Calculated properties

Crystal	Space group	System	Method	Calculated bandgap [eV]	observed
C6H14N4O6	P21/c, no. 14	(100) plane strained biaxially by +4.5%	r2SCAN+D4	3.49	-
Ni2BrCl3	P-1, no. 2	P-1 ordering, 50% unlike pairs	HSE06 hybrid DFT	2.43	-
BaSrCaPbSe4	P-1, no. 2	ordered P-1 structure	HSE06 hybrid DFT	2.81	-
MgLi2SiS4	C2, no. 5	-	B3LYP	5.02	-
CdZn3O4	Cm, no. 8	-	GW (G0W0 from PBE)	1.13	CdZn3O4 (alloy, P63mc): band gap 2.46 eV (film, near-band-edge luminescence)
CdZnSi2O6	P3m1	-	B3LYP	2.05	-
SnSi2O6	C222	at 5 GPa	r2SCAN0	6.41	-
Ta4FeP	P4/mcc, no. 124	under biaxial strain of +2.4% in the (001) plane, other dimensions fixed	vdW-DF-cx	0.00	-
rhombohedral aluminum carbide	-	shear strain of +1.2% between the [1-100] and [11-20] directions	HSE06 hybrid DFT	2.08	unstrained Al4C3 (R-3m): band gap 2.3 eV (single crystal, optical absorption)
AgCuInGaSe4	I-4, no. 82	(100) plane strained biaxially by +1%	r2SCAN meta-GGA	0.30	-
Y2ScAlN4	Cmmm, no. 65	-	HSE06 hybrid DFT	1.45	-
B4P3As	I-42m	-1% uniaxial strain along [001]	HSE06 hybrid DFT	1.74	-
In3AlO6	Cmc21, no. 36	in the unit cell of Lu3AlO6	rSCAN	0.60	-
CdAuF5	P-1, no. 2	(001) plane strained biaxially by -0.75%	HSE06 hybrid DFT	4.21	-
WMoIr2Ru4	Amm2, no. 38	-	optB88-vdW	0.00	-
NbSn4S6Se4	P3m1	-	r2SCAN meta-GGA	0.00	-